DFT results

Within DFT-HSE06, Ta<sub>2</sub>InC (space group R3m, no. 160) is found to have a volume of 15.4 Å³ per atom.
Within DFT-PBEsol, HfTiAgCu (space group P4mm, no. 99) is found to have a bulk modulus of 137 GPa.
Within DFT-r2SCAN, SrO<sub>2</sub> (space group Immm, no. 71) is found to have a mean electronic relative permittivity of 2.965 and a long-wavelength refractive index (mean over directions) of 1.722.
β-TeO<sub>3</sub> (+1.2% isotropic strain within the (0001) plane) was studied in MN12-SX, where its calculated band gap equals 3.17 eV. Experimentally, unstrained TeO3 (R-3c) has an optical gap of 3.1 eV (at an unstated temperature, by diffuse reflectance).
MgSc<sub>2</sub>Ga (space group P4/mmm, no. 123) was studied in PET-OMat-S (machine-learned potential) (remark: doubtful: it relaxed to a cell whose proportions differ from the given one's by over 8%), where its shear modulus (Hill average) equals 30.23 GPa, its Young's modulus (Hill average) equals 77.96 GPa, its elastic constant C11 equals 123.6 GPa, its elastic constant C12 equals 2.44 GPa, its elastic constant C13 equals 58.55 GPa and its elastic constant C33 equals 69.19 GPa.
Within DFT-PBEsol, ScYAuAg (space group F-43m, no. 216) is found to have a bulk modulus of 94 GPa.
Na<sub>3</sub>TeF (space group Pm-3m, no. 221) (-0.8% isotropic strain within the (001) plane) was studied in DFT (LDA), where its lowest optical phonon at the zone centre (negative if imaginary) equals 117.6 cm⁻¹.
ordered In<sub>0.25</sub>Ga<sub>0.75</sub>P<sub>0.75</sub>Sb<sub>0.25</sub> (space group R3m, no. 160) (+1% isotropic strain within the (0001) plane) was studied in GFN1-xTB (tight binding), where its volume equals 24.7 Å³ per atom.
Within DFT-r2SCAN, NiZnAl (space group P4<sub>2</sub>/mmc, no. 131) is found to have a volume of 14.7 Å³ per atom.
Within PET-OMat-S (machine-learned potential), WCoPt (space group Imm2, no. 44) (uniaxial [010] strain of +1%) is found to have a lowest optical phonon at the zone centre (negative if imaginary) of 110.8 cm⁻¹.
Within HSE06+BSE, FrLi<sub>3</sub>S<sub>2</sub> (space group P-3m1, no. 164) (+1% isotropic strain within the (10-10) plane) is found to have a binding energy of the lowest direct exciton of 0.936 eV and a refractive index at 589 nm with excitons of 2.106.
BaCu<sub>4</sub>As<sub>2</sub> (space group Cmmm, no. 65) (under 5 GPa pressure) was studied in DFT (LDA), where its density of states within about 0.2 eV of the Fermi level equals 0.370 states/eV per atom.
Within DFT-PBEsol, Ruddlesden-Popper Sr<sub>2</sub>TiO<sub>4</sub> (+1.5% [001]/[110] shear strain) (remark: without LO-TO splitting) is found to have a highest zone-center phonon frequency of 557 cm⁻¹. Experimentally, unstrained Sr2TiO4 (I4/mmm) has a highest zone-centre phonon of 578 cm⁻¹ (powder, Raman).
ordered Al<sub>2</sub>Se<sub>1.5</sub>S<sub>0.5</sub>Te (space group C2, no. 5) was studied in DFT-r2SCAN, where its formation energy equals -0.70 eV per atom.
WMoRu4Rh2 (space group Amm2) was studied in PET-OMAD-S (machine-learned potential), where its volume equals 13.8 Å³ per atom.
Ga<sub>3</sub>SbNAs<sub>3</sub> (space group Pmm2, no. 25) was studied in DFT-PBEsol, where its lowest optical phonon at the zone centre (negative if imaginary) equals -37.17 cm⁻¹.